Simulation summary

formula & symmetry & system & expt. & functional & remark & highest Γ-point phonon frequency [cm-1] \\
\hline
SnNbC2 & R3m & - & - & PET-OMAD-S (machine-learned potential) & without LO-TO splitting & 631 \\
Pt6GeSi2 & P-6 & - & - & PET-OMat-S (machine-learned potential) & without LO-TO splitting & 354 \\
Tl3AsSe3 & R3m & - & - & GGA-PBEsol & without LO-TO splitting & 233 \\
HfZrS4 & P-4m2 & - & - & GGA-PBEsol & without LO-TO splitting & 375 \\
NaN3 & C2/m & at 1.5 GPa & - & GGA-PBEsol & without LO-TO splitting & 2263 \\
In4SbAs3 & P-43m & +1% biaxial strain in the (001) plane & - & GGA-PBEsol & without LO-TO splitting & 202 \\
ordered Mg0.25Zn0.5Hg0.25Se & Pmm2 & +1% (001) biaxial strain & - & MACE-MPA-0 (machine-learned potential) & without LO-TO splitting & 276 \\
Sc4GaN5 & C2/m & - & - & PET-OMat-S (machine-learned potential) & without LO-TO splitting & 603 \\
CdSnPBi & R3m & - & - & PET-OMat-S (machine-learned potential) & without LO-TO splitting & 292 \\
Zn3CdMg2S6 & P3m1 & - & - & MACE-MPA-0 (machine-learned potential) & without LO-TO splitting & 355 \\
wurtzite InAs & P6_3mc & uniaxial strain ε = +1% along [1-100] & InAs (P63mc): highest zone-centre phonon 217.2 cm⁻¹ (nanostructure, 78 K, Raman scattering) & PET-OMAD-S (machine-learned potential) & without LO-TO splitting & 208 \\
Sn3Si5 & Pmm2 & - & - & GGA-PBEsol & without LO-TO splitting & 431 \\
Sn2HfTiO6 & I4mm & - & - & GGA-PBEsol & without LO-TO splitting & 817 \\
zinc-blende GaN & F-43m & at 4.5 GPa & GaN (F-43m) at ambient pressure: highest zone-centre phonon 552 cm⁻¹ & GGA-PBE & without LO-TO splitting & 537 \\
Pb2W & P6_222 & - & - & GGA-PBE & without LO-TO splitting & 148 \\
VTaNb2O8 & Cmm2 & - & - & PET-OMat-S (machine-learned potential) & not the ground state; without LO-TO splitting & 712 \\
IrRu & Pm-3m & - & - & r2SCAN meta-GGA & doubtful; without LO-TO splitting & 133 \\
CuGaKAs2 & P-4m2 & - & - & PET-OMAD-S (machine-learned potential) & without LO-TO splitting & 242 \\
rutile TiO2 & P4_2/mnm & - & highest zone-centre phonon 826 cm⁻¹ (rutile, Raman-active B2g mode) & Buckingham (force field) & without LO-TO splitting & 870 \\
WC-type NbN & P-6m2 & pressure: 8 GPa & - & GGA-PBEsol & without LO-TO splitting & 576 \\
RbZn4As3 & P4/mmm & +1.5% biaxial strain in the (001) plane & - & GGA-PBE & without LO-TO splitting & 211 \\
PbSi5C6 & P31m & - & - & GGA-PBEsol & without LO-TO splitting & 877 \\
half-Heusler BiNiSc & - & -2.4% (001) biaxial strain, out-of-plane dimension fixed & - & GGA-PBE & without LO-TO splitting & 238 \\
HfWAl & P-6m2 & - & - & PET-OMat-S (machine-learned potential) & without LO-TO splitting & 217 \\
scheelite-type TcKO4 & - & pressure: 3 GPa & - & GGA-PBE & without LO-TO splitting & 927 \\
Al2PAs & P3m1 & +2% biaxial strain in the (0001) plane & - & MACE-MPA-0 (machine-learned potential) & without LO-TO splitting & 372 \\
ordered Hg0.5Zn0.5S & P3m1 & - & - & GGA-PBEsol & without LO-TO splitting & 326 \\
TiSiC2 & P3m1 & - & - & MACE-MPA-0+D3(BJ) (machine-learned potential) & without LO-TO splitting & 716 \\
Al3PAs2 & I-4m2 & +2.25% [100] uniaxial strain, lateral dimensions fixed & - & DFT-LDA & without LO-TO splitting & 417 \\
CuSiP2 & I-42d & - & - & PET-OMat-S (machine-learned potential) & without LO-TO splitting & 447 \\
TaN & P6_3/mmc & -1.5% (0001) biaxial strain & - & PET-OMat-S (machine-learned potential) & without LO-TO splitting & 522 \\
PtTi & Pm-3m & on the lattice of NiTi & - & EAM (force field) & without LO-TO splitting & 256 \\